compound & space group & case & method & remark & result & experiment \\
\hline
copper metasilicate (CuSiO$_3$) & No. 51 & +3% uniaxial deformation along [010] & r2SCAN+D3(BJ) & not the ground state & volume per atom 11 Å3/atom & unstrained CuSiO3 (R-3): volume 15.50 Å³/atom (diffraction) \\
Hf$_2$Ge & No. 140 & uniaxially strained by +4.5% along [100], zero transverse strain & r2SCAN meta-GGA & - & orientationally averaged unscreened plasma frequency 3.587 eV; ρ$_{0λ}$ averaged over transport directions 20.74 10⁻¹⁶ Ω m²; E(ε) − E(0) 29.75 meV per atom; uniaxial stress σ (positive in tension) 10.56 GPa & - \\
CoSnCl$_5$F & No. 1 & under 1 GPa pressure & PBEsol+DMFT & - & largest persistent d-electron local moment in the paramagnet 2.961 Bohr magnetons; instantaneous d-shell moment (maximum over sites) 2.973 Bohr magnetons & - \\
Rb$_2$SiGeH$_6$ & No. 6 & - & DFT (PBEsol) & - & direction-averaged hole mass m$_h$ (harmonic mean) 1.353 m0; Voigt–Reuss–Hill shear modulus 7.57 GPa; Hill-averaged Young's modulus 19.11 GPa; ω$_{max}$(Γ) of the simulation cell 1863 1/cm; ΔE$_{mix}$ vs. P21/m RbSiH$_3$ and P21/m RbGeH$_3$ 0.384 meV per atom; Poisson's ratio (Voigt–Reuss–Hill average) 0.262 & - \\
W$_2$Zr$_2$S$_7$Se & No. 156 & - & rVV10 & - & minimum optical phonon frequency ω$_{min}$ at the Γ point (imaginary modes negative) 12.52 1/cm & - \\
FePtNi$_{10}$ & No. 12 & -2.4% uniaxial deformation along [010] & DFT-LDA & - & density of states within about 0.4 eV of the Fermi energy 1.353 states/eV per atom; spin polarisation near the Fermi level -53.52 %; maximum local spin moment 2.911 Bohr magnetons & - \\
RuIr$_2$Ag & No. 156 & - & RPA@PBEsol & doubtful: it includes the strain energy of another functional's geometry & formation energy from the elements 0.2 eV/atom & - \\
Y2TeH4 & R-3m & on the lattice of La2TeH4 & DFT-LDA & - & theoretical smallest direct gap 1.185 eV & - \\
Pb$_3$SnS$_4$ & No. 12 & +1.5% isotropic strain within the (001) plane & HSE06 hybrid DFT & - & theoretical smallest direct gap 0.676 eV & - \\
MgCdSTe & No. 156 & uniaxially strained by +1% along [0001], zero transverse strain & PET-OMat-S+D3(BJ) (machine-learned potential) & - & minimum optical phonon frequency ω$_{min}$ at the Γ point (imaginary modes negative) 35.17 1/cm & - \\
ZrSnO4 & Cmmm & at 8 GPa & HSE06 hybrid DFT & - & distance from zirconium to the furthest atom in its first coordination sphere 2.076 Å; volume strain ε$_V$ -3.458 % & - \\
CaAlAg$_4$ & No. 216 & - & DFT-LDA & - & volume per atom 19 Å3/atom & - \\